formula, space group, case, method, remark, result, observed
hexagonal close-packed osmium, -, (10-10) facet, DFT (r2SCAN), -, work function 5.08 eV, "work function 5.34 eV (single crystal, (10-10) face)"
vacancy-ordered double perovskite Cs2TeBr6, Fm-3m, -, rev-vdW-DF2, -, net moment 0.00 μB per atom, -
monoclinic thallium zirconium fluoride TlZrF5, P21/c, -, DFT (r2SCAN), -, hole self-trapping energy 1.38 eV; depth of the self-trapped hole's level 3.19 eV, -
tetragonal cesium zinc chloride Cs3ZnCl5, I4/mcm, -, r²SCAN+rVV10, -, volume 33.1 Å³ per atom, "volume 34.39 Å³/atom (292 K, diffraction)"
orthorhombic strontium niobium oxynitride (SrNbO2N), Ima2, -, G0W0@r²SCAN, -, computed band gap by G0W0 2.78 eV, "SrNbO2N (perovskite, I4/mcm): band gap 1.8 eV (powder, UV-vis diffuse reflectance spectroscopy)"
ErPt2Si2, I4/mmm, -, DFT (r2SCAN), 4f moments left out, net moment 0.00 μB per atom, -
YGeBr2Cl3, P21/m, -, r²SCAN+D4, -, density 3.44 g/cm³; energy above competing phases 56 meV/atom, -
Cs2TeF6, P63mc, -, hybrid DFT (HSE06), -, computed band gap 5.67 eV, -
tetragonal titanium diphosphide (TiP2), I4/mcm, (110) facet, "learned potential, on a structure that it relaxed and DFT didn't", -, "adsorption energy of H by a learned potential, which relaxed the structure -0.07 eV; adsorption energy of OH by a learned potential, which relaxed the structure -0.65 eV; adsorption energy of H less that of OH by a learned potential, which relaxed the structure 0.58 eV", -
HO–Si–CH2–Si–H dimers at +1.5% strain, -, -, DFT-PBE, -, strain and crowding energy 0.01 eV per dimer; ionisation energy 4.76 eV, -
structure with chemical formula GeH3Cl, -, -, VASP (PBE-TS), -, molar volume 48.0 cm³/mol; density 2.32 g/cm³, -
"SiC: 4H-SiC with 3 N added and 1 C removed, structure a8bfc8", -, -, our DFT code (PBEsol), -, energy from the start -1.22 eV, -
"NV⁻ in diamond with cap Si+Si and side Si at (−0.8, −0.8, 0)% strain", -, -, VASP (PBE), -, zero-field splitting D 3093 MHz; rhombic splitting E 366 MHz; contact coupling a of ¹³C at C1 109 MHz; dipolar coupling b of ¹³C at C1 21.6 MHz, -
"crystal of GaAs with beryllium doping of 10^18.42 per cm³, thermally annealed at 550 °C following 550 °C growth at anion share 0.52 under hydrogen at 10^−1 bar", -, -, HSE (33% exact exchange) defect energies in mass action, an upper limit, log10 of the compensating charge per cm³ 12, -
NbSe2Br2, P-1, (001) surface, "HSE06, with the vacuum from r²SCAN+rVV10", -, ionisation energy by HSE06 5.56 eV; electron affinity by HSE06 at the most stable face 3.79 eV, -
"Ge: germanium with 3 O added, structure 14b928", -, -, our DFT code (PBEsol), -, energy from the start 0.37 eV, -
TiSnF6, P-1, -, r²SCAN+rVV10, -, volume 13.9 Å³ per atom, -
tetragonal BiOPrSe2, P4/nmm, -, r²SCAN+rVV10, 4f moments left out, net moment 0.00 μB per atom, -
AgSnSb2Te5, P3m1, -, r²SCAN+rVV10, -, density 6.84 g/cm³; cohesive energy 2.84 eV/atom; states at Fermi level 0.484 per eV per atom, -
ZnAl2O4 spinel, Fd-3m, -, DFT (r2SCAN), -, energy of formation -2.91 eV per atom, "formation enthalpy -493.6 kcal/mol (gahnite, 298 K)"
tetragonal CO4Sc4Y, I4/m, (101) facet, DFT (r2SCAN), -, surface energy 1.37 J/m², -
orthorhombic intermetallic CaGa, Cmcm, (010) facet, r²SCAN+rVV10, -, surface energy 0.62 J/m², -
zinc-blende ZnS, -, -, r²SCAN+rVV10, -, volume 19.3 Å³ per atom, volume 19.84 Å³/atom (diffraction)
rhombohedral Ba4Li3P2Si, R3m, (0001) facet, DFT (r2SCAN), -, adsorption energy of whole N2 in r2SCAN -0.40 eV, -
CsSr4Ge5, Cmcm, -, DFT-PBE, -, net moment 0.00 μB per atom, -
orthorhombic lanthanum thorium lead antimonide LaThPbSb, Cmm2, -, DFT-PBEsol, -, volume 33.0 Å³ per atom, -
threefold-coordinated O adjacent to Sn and La in polar HfO2 at Δμ(O) = −2 eV, -, -, "VASP (HSE06 single points, Freysoldt)", Fermi level 2 eV below the conduction edge, formation energy 0.543 eV, -
spinel magnesium indium oxide, -, -, DFT (r2SCAN), -, volume 12.8 Å³ per atom, -
Li2Be3SiN4, P-3m1, -, hybrid DFT (HSE06), -, computed band gap 4.95 eV, -
rhombohedral radium uranium nitride RaUN2, R-3m, -, DFT (r2SCAN), -, computed band gap 0.00 eV, -
cubic scandium pyrogermanate (Sc2Ge2O7), Fd-3m, -, DFT (r2SCAN), -, volume 10.1 Å³ per atom, -
Ir(111) at 150 °C with a lattice strain of +2%, -, -, our DFT code (PBE), -, d-band centre -2.31 eV; lowest exchange energy with the second layer 0.00 eV; CO adsorption energy -1.94 eV; M-CO stretch of atop CO 516 cm⁻¹; C-O stretch of atop CO 2044 cm⁻¹, -